Simulation summary

Hf₆GaBi₂ (P-62m, No. 189) | r²SCAN | lattice parameter a 7.594 Å | length of lattice vector c 3.954 Å
Sr3InRhO6 (R-3c) | r²SCAN | lattice parameter a 9.632 Å | length of lattice vector c 11.43 Å
C40 WSi₂, Mo atom occupying a Si lattice site, 1 in every 18 substituted | r²SCAN | lattice parameter a 4.628 Å | length of lattice vector c 6.595 Å | average distance from the dopant site to its 10 nearest neighbors 2.654 Å | relative change in volume per atom 1.948 %
post-perovskite CaIrO₃, S atom occupying an O lattice site (4-fold site), 1 in every 18 substituted | r²SCAN | lattice parameter a 3.181 Å | b lattice parameter 9.916 Å | length of lattice vector c 7.442 Å | average distance from the dopant site to its 2 nearest neighbors 2.126 Å | relative change in volume per atom 4.261 %
W₂RuSe₄ (P-1, No. 2), P atom occupying a Se lattice site (site 3 of 4), 1 in every 16 substituted | r²SCAN | lattice parameter a 6.679 Å | b lattice parameter 6.699 Å | length of lattice vector c 6.806 Å | average distance from the dopant site to its 3 nearest neighbors 2.415 Å | relative change in volume per atom -0.476 %
Pb₂CuO₃ (Immm, No. 71) | r²SCAN | lattice parameter a 3.496 Å | b lattice parameter 3.960 Å | length of lattice vector c 13.08 Å | crystal density 9.648 g/cc | mean NN distance 2.151 Å | average distance d_avg from Pb to the 7 nearest atoms 2.639 Å
GaVO₄ (Cmcm, No. 63), Nb atom occupying a vanadium lattice site, 1 in every 6 substituted | r²SCAN | lattice parameter a 5.617 Å | b lattice parameter 8.252 Å | length of lattice vector c 6.022 Å | average distance from the dopant site to its 4 nearest neighbors 1.847 Å | relative change in volume per atom 1.542 %
HfTa₃C₂As₂ (P3m1, No. 156) | r²SCAN | lattice parameter a 3.348 Å | length of lattice vector c 11.96 Å | crystal density 12.80 g/cc | mean NN distance 2.343 Å | shortest interatomic contact 2.229 Å
Ti₅Sb₃ (P6₃/mcm, No. 193) | r²SCAN | lattice parameter a 8.043 Å | length of lattice vector c 5.422 Å
IrIn₈O₈ (I4/mmm, No. 139), Pb atom occupying an In lattice site (site 2 of 2), 1 in every 16 substituted | r²SCAN | lattice parameter a 7.267 Å | length of lattice vector c 10.29 Å | average distance from the dopant site to its 4 nearest neighbors 2.297 Å | relative change in volume per atom 0.614 %
HfS₃ (P2₁/m, No. 11), Na atom occupying a Hf lattice site, 1 in every 8 substituted | r²SCAN+rVV10 | lattice parameter a 5.143 Å | b lattice parameter 3.606 Å | length of lattice vector c 9.237 Å | average distance from the dopant site to its 8 nearest neighbors 2.920 Å | relative change in volume per atom 3.830 %
Rb₂LiAs (Cmcm, No. 63), Cd atom occupying a Li lattice site, 1 in every 8 substituted | r²SCAN | lattice parameter a 10.66 Å | b lattice parameter 8.297 Å | length of lattice vector c 6.237 Å | average distance from the dopant site to its 2 nearest neighbors 2.598 Å | relative change in volume per atom 1.734 %
Ga₁₉Sn₂P₁₅Sb₆ (Cm, No. 8), pair in the far arrangement | r²SCAN | lattice parameter a 7.010 Å | b lattice parameter 12.13 Å | length of lattice vector c 23.08 Å | shortest Sn···Sn pair distance d_min 6.534 Å
GdCo2Ge2 (I4/mmm) | GGA-PBEsol | lattice parameter a 3.909 Å | length of lattice vector c 10.08 Å [observed: a = 3.996, c = 10.096 Å (CeAl2Ga2 type)]
Mg₄Rh₇As₆ (Im-3m, No. 229), Cu atom occupying a Mg lattice site, 1 in every 8 substituted | r²SCAN | lattice parameter a 8.063 Å | average distance from the dopant site to its 12 nearest neighbors 2.843 Å | relative change in volume per atom -0.819 %
KAgF₄ (I4/mcm, No. 140) | GGA-PBEsol | lattice parameter a 5.906 Å | length of lattice vector c 11.51 Å [observed: a = 5.847, c = 11.553 Å (diffraction)]
ZrSi₂ (C2/c, No. 15), Co atom occupying a Si lattice site (next to 2 Si and 6 Zr), 1 in every 20 substituted | r²SCAN | lattice parameter a 3.683 Å | b lattice parameter 14.82 Å | length of lattice vector c 3.684 Å | average distance from the dopant site to its 8 nearest neighbors 2.700 Å | relative change in volume per atom 0.008 %
Hf4Zr3C7 (R-3m) | r²SCAN | lattice parameter a 3.302 Å | length of lattice vector c 56.65 Å
Al₇P₄As₂Sb (R3m, No. 160) | r²SCAN | lattice parameter a 3.980 Å | length of lattice vector c 68.44 Å
akimotoite (MgSiO₃), W atom occupying a Mg lattice site, 1 in every 14 substituted | r²SCAN | lattice parameter a 4.733 Å | length of lattice vector c 13.72 Å | average distance from the dopant site to its 6 nearest neighbors 2.152 Å | relative change in volume per atom 1.246 %
AsTeS₂ (P1, No. 1) | GGA-PBEsol | lattice parameter a 4.686 Å | b lattice parameter 5.923 Å | length of lattice vector c 8.545 Å
Nb₅Bi (C2/m, No. 12), Sn atom occupying a Bi lattice site, 1 in every 4 substituted | r²SCAN | lattice parameter a 4.632 Å | b lattice parameter 13.86 Å | length of lattice vector c 3.533 Å | average distance from the dopant site to its 14 nearest neighbors 3.105 Å | relative change in volume per atom -0.632 %
Sc₂SiTe (R-3m, No. 166) | r²SCAN | lattice parameter a 3.993 Å | length of lattice vector c 20.13 Å | crystal density 4.402 g/cc | mean NN distance 2.790 Å | shortest interatomic contact 2.723 Å
Cu₂GeS₃ (Imm2, No. 44), Mo atom occupying a Cu lattice site, 1 in every 10 substituted | r²SCAN | lattice parameter a 3.850 Å | b lattice parameter 11.16 Å | length of lattice vector c 5.230 Å | average distance from the dopant site to its 4 nearest neighbors 2.288 Å | relative change in volume per atom 2.296 %
Ga₇AlTe₄Se₄ (P3m1, No. 156), Ge atom occupying a Ga lattice site (site 5 of 7), 1 in every 21 substituted | r²SCAN+D3(BJ) | lattice parameter a 3.922 Å | length of lattice vector c 33.00 Å | average distance from the dopant site to its 4 nearest neighbors 2.623 Å | relative change in volume per atom -0.151 %
V₁₀Ga₆C (P-31m, No. 162), Ta atom occupying a vanadium lattice site (site 1 of 3), 1 in every 20 substituted | r²SCAN | lattice parameter a 7.317 Å | length of lattice vector c 4.910 Å | average distance from the dopant site to its 8 nearest neighbors 2.593 Å | relative change in volume per atom 1.518 %
In₃Al₃As₄Sb₂ (P2, No. 3), Mg atom occupying an In lattice site (next to 2 As and 2 Sb), 1 in every 6 substituted | r²SCAN | lattice parameter a 5.990 Å | b lattice parameter 5.982 Å | length of lattice vector c 9.656 Å | average distance from the dopant site to its 4 nearest neighbors 2.699 Å | relative change in volume per atom -0.595 %
Ba2ZnWO6 (Fm-3m) | r²SCAN | lattice parameter a 8.137 Å [observed: a = 8.116 Å]
ZnV2O6 (C2), Mg substituting for Zn, 1 in 4 | GGA-PBEsol (remark: doubtful: this method may have relaxed the cell to another structure than the given one) | lattice parameter a 9.694 Å | b lattice parameter 3.574 Å | length of lattice vector c 6.775 Å | average distance from the dopant site to its 4 nearest neighbors 2.063 Å | relative change in volume per atom -3.172 %
WMoSSe₂Te (P3m1, No. 156) | r²SCAN+D3(BJ) | lattice parameter a 3.320 Å | length of lattice vector c 26.33 Å
Mg₃Pb₄S₃Se₄ (R3m, No. 160) | r²SCAN | lattice parameter a 4.055 Å | length of lattice vector c 71.65 Å
Hf₃TaSe₄Te₄ (Cm, No. 8) | r²SCAN+D3(BJ) | lattice parameter a 14.61 Å | b lattice parameter 3.781 Å | length of lattice vector c 13.10 Å | crystal density 7.856 g/cc | mean NN distance 2.699 Å | lattice angle β of the conventional cell 115.7 degrees